Calculated properties

| Formula | Symmetry | System | Method | Result | measured |
|---|---|---|---|---|---|
| Ba2CuSi2O7 | P-421m | at 4 GPa | hybrid DFT (HSE06) | maximum spin magnetic moment on a single atom 0.781 Bohr magnetons | - |
| ordered Hf0.5Zr0.5W2 | No. 216 | - | DFT-PBEsol | average volume per atom 18.0 Å³/atom | - |
| CoPtAg2Al4 | No. 99 | - | DFT (LDA) | net magnetization 0.06 Bohr magnetons per atom | - |
| Au3Cu3Sn2 | No. 47 | - | DFT (r2SCAN) | formation energy 0.04 eV atom⁻¹ | - |
| naphthalene (C10H8) | - | at 1.5 GPa | r2SCAN+rVV10 | effective mass of electrons 2.56 mₑ | - |
| Mg5ZnSTe5 | P3m1 | - | r2SCAN+SOC | average volume per atom 30.9 Å³/atom | - |
| TiZrVS6 | No. 156 | at the lattice parameters of HfZrVS6 | hybrid DFT (HSE06) | maximum spin magnetic moment on a single atom 1.189 Bohr magnetons | - |
| ordered In0.5Sc0.5N | No. 156 | - | hybrid DFT (HSE06) | average volume per atom 14.0 Å³/atom | - |
| LuCu6Se8 | No. 225 | - | SevenNet-l3i5 (machine-learned potential) | polycrystalline longitudinal sound velocity 3.365 km s⁻¹; polycrystalline shear wave velocity 1.035 km s⁻¹; Debye temperature Θ_D from the average sound velocity 117.8 K | - |
| Pb6Zn4Se4TeS5 | No. 6 | - | PET-MAD-S 1.6 (machine-learned potential) | lowest ω_opt(Γ) (< 0 if imaginary) 25.47 1/cm | - |
| Cu2GaTiS4 | No. 82 | - | MACE-MPA-0 (machine-learned potential) | lowest ω_opt(Γ) (< 0 if imaginary) 69.89 1/cm | - |
| CoPd4In3 | No. 10 | - | DFT-PBEsol | net magnetization 0.00 Bohr magnetons per atom | - |
| NbAu2 | P6/mmm | - | DFT-PBEsol | average volume per atom 16.8 Å³/atom | volume = 16.89 Å³/atom (diffraction) |
| Cu3Se2 | No. 155 | at 16 GPa | OFR2 | N(E) within ~0.2 eV of E_F 0.774 states/eV per atom | - |
| Na2IrBr6 | Fm-3m | - | DFT (r2SCAN) | average volume per atom 28.9 Å³/atom | - |
| ordered HfS1.5Se0.5 | No. 42 | at 12 GPa | rVV10 | N(E) within ~0.2 eV of E_F 0.474 states/eV per atom | - |